Calculated properties

At the DFT (r2SCAN) level, Co12Ni3Pd [P-6m2] shows a theoretical energy band gap of 0.0 eV. According to hybrid DFT (HSE06), the (010) facet of SnSi3 [Imm2] (film thickness: 19.8 Å, termination: H) has a theoretical energy band gap of 0.8 eV. At the hybrid DFT (HSE06) level, Ni5Al3 [Cmmm] shows a theoretical energy band gap of 0.0 eV. According to hybrid DFT (HSE06), the (100) facet of Zn5STe4 [Imm2] (thickness t = 6.3 Å) has a theoretical energy band gap of 2.6 eV. According to HISS, SrTcO3 [C2/m] has a theoretical energy band gap of 2.2 eV. According to hybrid DFT (HSE06), Nb5VW4 [P4/mmm] has a theoretical energy band gap of 0.0 eV. According to HISS, the (10-10) surface of CeBr3 [P63/m] (13.8 Å film) (remark: doubtful: the cells may be in different spin or electronic states, so their differences needn't come from the stated change) has a theoretical energy band gap of 4.8 eV. In the lab, CeBr3 (P63/m) shows an optical gap of 3.6 eV (film, lowest absorption peak). According to DFT (r2SCAN), the (100) facet of Zr3Fe [Cmcm] (thickness t = 6.5 Å) has a theoretical energy band gap of 0.0 eV. According to DFT (PBEsol), the (10-10) surface of NiIn6Bi2 [P-62m] (20.6 Å film) has a theoretical energy band gap of 0.0 eV. According to HISS, the (100) facet of FrRb2TaTe4 [I-42m] (thickness t = 8.7 Å) has a theoretical energy band gap of 2.3 eV. According to hybrid DFT (HSE06), the (001) facet of NaHF2 [Pnnm] (thickness t = 6.9 Å) has a theoretical energy band gap of 8.7 eV. According to sX-LDA, CoFCl [P21/m] has a theoretical energy band gap of 5.6 eV.